{"compound": "TaV5Rh2", "space_group": "P-4m2", "method": "OFR2", "remark": "doubtful: it includes the strain energy of another functional's geometry", "enthalpy of formation [eV per atom]": -0.31}
{"compound": "NbRuPdCu", "space_group": "No. 47", "method": "DFT (r2SCAN)", "enthalpy of formation [eV per atom]": -0.23}
{"compound": "TaNiGe₂", "space_group": "No. 123", "method": "mBEEF", "enthalpy of formation [eV per atom]": 0.01}
{"compound": "La3As2S", "space_group": "P-3m1", "method": "DFT (r2SCAN)", "enthalpy of formation [eV per atom]": -2.07}
{"compound": "Ta2Ru3Al", "space_group": "Cmmm", "method": "r²SCAN+SOC", "enthalpy of formation [eV per atom]": -0.62}
{"compound": "CdHgC4N4Se3S", "space_group": "P1", "method": "DFT (r2SCAN)", "enthalpy of formation [eV per atom]": 0.18}
{"compound": "Li₂MgBrCl₃", "space_group": "No. 38", "method": "DFT (PBEsol)", "enthalpy of formation [eV per atom]": -1.84}
{"compound": "AlAsS₃Se", "space_group": "No. 1", "method": "DFT (r2SCAN)", "enthalpy of formation [eV per atom]": -0.51}
{"compound": "Li2Al2SeS3", "space_group": "C2", "method": "optB88-vdW", "enthalpy of formation [eV per atom]": -1.46}
{"compound": "CsLiGeF6", "space_group": "P312", "method": "DFT (PBEsol)", "enthalpy of formation [eV per atom]": -2.78}
{"compound": "Ba₃SSe₂", "space_group": "No. 164", "method": "WC", "enthalpy of formation [eV per atom]": -2.08}
{"compound": "Ga3AlAs3P", "space_group": "R3m", "method": "DFT (PBEsol)", "enthalpy of formation [eV per atom]": -0.36}
{"compound": "Sn₃Ge₅", "space_group": "No. 215", "method": "DFT (PBEsol)", "enthalpy of formation [eV per atom]": 0.04}
{"compound": "HfTiN₂", "space_group": "No. 164", "method": "DFT (r2SCAN)", "enthalpy of formation [eV per atom]": -1.80}
{"compound": "Ga₃BNAs₃", "space_group": "No. 25", "method": "MS-PBEl", "remark": "doubtful: it includes the strain energy of another functional's geometry", "enthalpy of formation [eV per atom]": -0.04}
{"compound": "TiGe₃C₄", "space_group": "No. 160", "method": "vdW-DF-cx", "enthalpy of formation [eV per atom]": 0.33}
{"compound": "BaScZn", "space_group": "P4/mmm", "method": "hybrid DFT (HSE06)", "remark": "doubtful: it includes the strain energy of another functional's geometry", "enthalpy of formation [eV per atom]": 0.06}
{"compound": "Ca₃PdAg₂", "space_group": "No. 123", "method": "BLYP", "enthalpy of formation [eV per atom]": -0.63}
{"compound": "Nb₂WAl", "space_group": "No. 225", "method": "hybrid DFT (HSE06)", "enthalpy of formation [eV per atom]": -0.08}
{"compound": "CaAg₂Te₂", "space_group": "No. 164", "method": "WC", "enthalpy of formation [eV per atom]": -0.61}
{"compound": "Sc₄Pd₄AgAu₃", "space_group": "No. 44", "method": "DFT (PBEsol)", "enthalpy of formation [eV per atom]": -0.79}
{"compound": "chalcostibite CuSbS2", "space_group": "Pnma", "observed": "formation enthalpy = -126.9 kJ/mol, or -0.3288 eV/atom (powder, 298 K, EMF with a Cu+ solid electrolyte)", "method": "hybrid DFT (HSE06)", "remark": "doubtful: it includes the strain energy of another functional's geometry", "enthalpy of formation [eV per atom]": -0.31}
{"compound": "Cs₂Ca₂AsP", "space_group": "No. 99", "method": "DFT (r2SCAN)", "enthalpy of formation [eV per atom]": -1.02}
{"compound": "YCoAl₅", "space_group": "No. 123", "method": "DFT (LDA)", "remark": "doubtful: it includes the strain energy of another functional's geometry", "enthalpy of formation [eV per atom]": -0.52}
{"compound": "Sc₃InB₄", "space_group": "No. 47", "method": "DFT (PBEsol)", "enthalpy of formation [eV per atom]": -0.73}
{"compound": "Zr2MoSe3Te3", "space_group": "P3m1", "method": "DFT (PBEsol)", "remark": "doubtful: it includes the strain energy of another functional's geometry", "enthalpy of formation [eV per atom]": -0.82}
{"compound": "SnSi4", "space_group": "C2/m", "method": "DFT (r2SCAN)", "enthalpy of formation [eV per atom]": 0.09}
{"compound": "AuSnBi", "space_group": "F-43m", "method": "hybrid DFT (HSE06)", "enthalpy of formation [eV per atom]": -0.01}
{"compound": "Na₄Li₂PSb", "space_group": "No. 38", "method": "DFT (LDA)", "remark": "doubtful: it includes the strain energy of another functional's geometry", "enthalpy of formation [eV per atom]": -0.43}
{"compound": "MoPt₂Cu", "space_group": "No. 47", "method": "r²SCAN+SOC", "enthalpy of formation [eV per atom]": -0.22}
{"compound": "KBa₂O₆At", "space_group": "No. 148", "method": "LAK", "remark": "doubtful: it includes the strain energy of another functional's geometry", "enthalpy of formation [eV per atom]": -1.93}
{"compound": "SrAg2Zn2", "space_group": "I4/mmm", "method": "MS-PBEl", "remark": "doubtful: it includes the strain energy of another functional's geometry", "enthalpy of formation [eV per atom]": -0.21}